We ran r2SCAN meta-GGA on a neutral selenium-on-tellurium antisite (6-fold site) in PbGe2SeTe2 (space group P3m1) (vs. pure elements, 24 atoms/cell) and found that its formation enthalpy is -0.17 eV.
In the lab, SiO2 (P3221) shows a formation enthalpy of -910.94 kJ/mol (alpha, 298 K). We ran r2SCAN+D3(BJ) on α-quartz SiO2 (space group P3221) (remark: doubtful: it includes the strain energy of another functional's geometry) and found that its formation enthalpy is -3.07 eV per atom.
We ran r2SCAN meta-GGA on the PtPdSi (010) surface (space group C2/m) (3.9 Å thick) and found that its DOS within ~0.2 eV of EF is 0.461 states/eV per atom.
When Cd2AsI (space group P3m1) is calculated with PBE+D3(BJ), the unit cell dimension a is 4.502 Å, the c lattice constant is 7.563 Å, the D_calc is 5.336 g/cm³, the mean distance to the closest neighbouring atom is 2.684 Å and the average spacing between adjacent layers is 7.563 Å.
When the ordered MoAs0.5P0.5 (100) surface (space group Pmn21) (6.5 Å thick) is calculated with DFT (PBEsol), the DOS within ~0.2 eV of EF is 0.785 states/eV per atom.
When ordered NiAs0.5Sb0.5 (space group P-6m2) is calculated with DFT (PBEsol), the unit cell dimension a is 3.762 Å, the c lattice constant is 5.023 Å, the D_calc is 8.473 g/cm³, the mean distance to the closest neighbouring atom is 2.455 Å and the shortest interatomic distance is 2.400 Å.
When BiNbC2 (space group R3m) is calculated with PBE+D3(BJ), the effective mass of electrons is 0.46 m0.
When a neutral aluminum monovacancy (site 2 of 4) in GaAl4As4Sb (space group Cm) (30-atom simulation cell) is calculated with DFT (PBE), the average outward breathing displacement of the defect's nearest neighbours is -0.214 Å and the maximum change in position of a host atom is 0.490 Å.
When ordered SiTe0.5S1.5 (space group C2) is calculated with DFT (PBEsol), the cell volume per atom is 24.7 Å3/atom.
We ran DFT (PBE) on the ordered Ge0.5Si0.5O2 (010) surface (space group P21212) (4.7 Å thick) and found that its calculated lowest direct bandgap is 3.709 eV.
When InSbSeTe2 (space group R3m) is calculated with r2SCAN meta-GGA (remark: doubtful: it includes the strain energy of another functional's geometry), the formation enthalpy is -0.31 eV per atom.
When a tantalum dopant on a lanthanum site (5-fold site) in La2Bi (space group I4/mmm) (1 out of 20) is calculated with DFT (PBE), the DOS within ~0.4 eV of EF is 1.141 states/eV per atom.
When the Si2CGe (11-20) surface (space group R3m) (6.7 Å thick) is calculated with PBE+D3(BJ), the vacuum work function is 4.57 eV.
We ran WC on TaNbN (space group P31m) and found that its DOS within ~0.4 eV of EF is 0.408 states/eV per atom.
When a 2D form of InAsS4 (space group P2/m) (layer number N = 1) is calculated with PET-OMat-S (machine-learned potential) (remark: doubtful: it includes the strain energy of another functional's geometry), the formation enthalpy is -0.07 eV per atom.
When a neutral hafnium-on-tantalum antisite (site 3 of 3) in Hf2Ta3NbC6 (space group Pm) (vs. pure elements, 24 atoms/cell) is calculated with r2SCAN meta-GGA, the formation enthalpy is -0.82 eV.
In experiments on Pd (fcc, Fm-3m), the work function is 4.97 eV (photoelectric). When the (10-10) surface of hcp Pd (space group P63/mmc) (19.2 Å film) is calculated with BLYP (remark: doubtful), the vacuum work function is 4.93 eV.
We ran HSE06@PBE on LiAlS2 (lithium aluminum disulfide) (space group R3m) and found that its calculated Eg is 2.59 eV.
We ran PBE+D3(BJ) on a 2D form of Hf3ZrSSe7 (space group Cm) (2-layer) and found that its effective mass of electrons is 0.33 m0.
In experiments on HfO2 (phase not stated), the electron affinity is 2.7 eV. We ran HSE06@PBE on the ferroelectric orthorhombic hafnium oxide (100) surface (5.2 Å thick) and found that its electron affinity χ is 2.81 eV.
In experiments on LuCu2In (Fm-3m), the volume is 17.24 Å³/atom (diffraction). When Heusler LuCu2In (space group Fm-3m) is calculated with DFT (PBE), the cell volume per atom is 17.7 Å3/atom.
When the ordered Ga0.5Al0.5Sb (010) surface (space group Cm) (11.2 Å thick) is calculated with r2SCAN meta-GGA, the vacuum work function is 4.40 eV.
When Pt2Al3 (space group P-3m1) is calculated with AM05, the DOS within ~0.4 eV of EF is 0.189 states/eV per atom.
Measurements on TiN (Fm-3m) find a work function of 4.5 eV (approximate value). When the δ-titanium nitride (110) surface (6.0 Å thick) is calculated with DFT (PBE), the vacuum work function is 3.28 eV.
We ran DFT (PBEsol) on NbVC (space group P3m1) and found that its cell volume per atom is 12.2 Å3/atom.
When the c-silicon (110) surface (H-capped slab of thickness 15.4 Å) is calculated with DFT-LDA, the electron affinity χ is 4.00 eV.
When a 2D form of Sb2SSeTe (space group R3m) (2-layer) is calculated with PBE+D3(BJ) (remark: doubtful), the electron affinity χ is 5.14 eV.
When the WTiIr2O8 (010) surface (space group Immm) (9.7 Å thick) is calculated with r2SCAN meta-GGA, the vacuum work function is 5.64 eV.
Measurements on GaSe (P63mc) find a band gap of 2.3 eV (film, 3 layers, 77 K, scanning tunnelling spectroscopy). When a 2D form of delta-gallium selenide (space group P63mc) (2-layer) is calculated with PBE0@PBE, the calculated lowest direct bandgap is 3.063 eV.
We ran r2SCAN meta-GGA on an aluminum dopant on a manganese site in MnNi3O4 (space group P2/m) (1 out of 4) (remark: doubtful) and found that its DOS within ~0.4 eV of EF is 0.183 states/eV per atom and its spin polarization around the Fermi energy is -17.91 %.
We ran PBE+D3(BJ) on a 2D form of NbSe2 (niobium diselenide) (space group P63/mmc) (3-layer) and found that its DOS within ~0.2 eV of EF is 0.862 states/eV per atom.
We ran DFT-LDA on the (001) surface of bridgmanite (MgSiO3) (space group Pnma) (4.7 Å film) and found that its ionization potential (IP) is 6.32 eV.